Computed values

Compound  Space group  Method  Volume [Å³ per atom]  experiment
BiBa3O6  R-3  r²SCAN  18.5  -
NiCo4Cr  P4/mmm  r²SCAN  10.8  -
Al4Sr3  Immm  r²SCAN  31.4  -
Ta  P63/mmc  r²SCAN  18.6  Ta (P-421m): volume 18.44 Å³/atom (295 K, diffraction)
BS2F3  C2/c  r2SCAN+rVV10  18.1  -
Pt9Y2La  R-3m  r²SCAN  18.6  -
NaLaN4H8  Cc  r²SCAN  10.5  -
AlNb2Ti  P4/mmm  r²SCAN  17.1  -
IrCaSi3  I4mm  r²SCAN  17.3  -
BiIn  P63/m  r2SCAN+rVV10  31.5  BiIn (P4/nmm): volume 29.88 Å³/atom (diffraction)
C8H14Cl2N10  P-1  r2SCAN+rVV10  9.2  volume 9.50 Å³/atom (173 K, diffraction)
RhCrAs2  Pmn21  r²SCAN  15.8  -
C16H8Fe3N2O9S2  P-1  r2SCAN+rVV10  12.8  -
Ga4MoTi3  Pmn21  r²SCAN  15.3  -
LaCaBr4  C2/c  r2SCAN+rVV10  29.9  -
YRh3P2  C2/m  r²SCAN  15.4  -
Ni2BaGe2  C2/m  r²SCAN  20.5  -
ordered Na0.5Li0.5Al2SiO6H  C2  r²SCAN  9.9  -
C8H14O12Zn  P-1  r2SCAN+rVV10  8.5  volume 9.15 Å³/atom (298 K, diffraction)
CdCoAsO5H  Pnma  r2SCAN+U  11.2  -
K2InBiO  P21/m  r2SCAN+rVV10  29.6  -
CaReO3  Imm2  r²SCAN  15.7  -
CuAsCl  R-3m  r2SCAN+rVV10  20.6  -
Cs3SrHg2F9  P-3m1  r²SCAN  20.0  -